HSE03 predicts that Fe₂Co₂Si in R3̄m, #166 (same cell size and shape as Fe₂Co₂Al) has a D(E) averaged from about 0.2 eV below to about 0.2 eV above EF of 0.368 states/eV per atom, a spin polarisation in the vicinity of the Fermi level of -32.40 % and a max. atomic spin moment ms of 3.017 Bohr magnetons.

r2SCAN+SOC gives Ta₅Mn₄Ni in P4/mmm, #123 (ε_biax = +3% in the (001) plane) (remark: doubtful) a D(E) averaged from about 0.2 eV below to about 0.2 eV above EF of 0.584 states/eV per atom.

HSE06 predicts that SbBS in R-3m (on the lattice of SbBSe) has a D(E) averaged from about 0.2 eV below to about 0.2 eV above EF of 0.105 states/eV per atom.

HISS predicts that Hf4MnPd3 in P4/mmm (on the lattice of Ti4MnPd3) has a D(E) averaged from about 0.2 eV below to about 0.2 eV above EF of 0.603 states/eV per atom.

MGGAC predicts that Mn₂O₃ in R3̄, #148 has a D(E) averaged from about 0.2 eV below to about 0.2 eV above EF of 0.849 states/eV per atom and a max. atomic spin moment ms of 3.323 Bohr magnetons. As measured, Mn2O3 (Pbca) has an ordered moment of 4.2 μB (for Mn, 2 K, neutron powder diffraction).

PBEsol predicts that CaCu₃PdZn₂ in Fmm2, #42 ((001) plane strained biaxially by +1.6%, remaining dimensions unchanged) (remark: doubtful) has a D(E) averaged from about 0.2 eV below to about 0.2 eV above EF of 0.362 states/eV per atom.

PBEsol gives ZrNiGe₄ in P4/mmm, #123 (ε_biax = +2% in the (001) plane) a D(E) averaged from about 0.2 eV below to about 0.2 eV above EF of 0.441 states/eV per atom, a strain energy Es of 5.078 meV atom⁻¹ and an average in-plane stress (tensile positive) of 2.196 GPa.

r2SCAN predicts that Rh3Li2 in R-3m (on the lattice of Rh3Ni2) has a D(E) averaged from about 0.2 eV below to about 0.2 eV above EF of 0.721 states/eV per atom.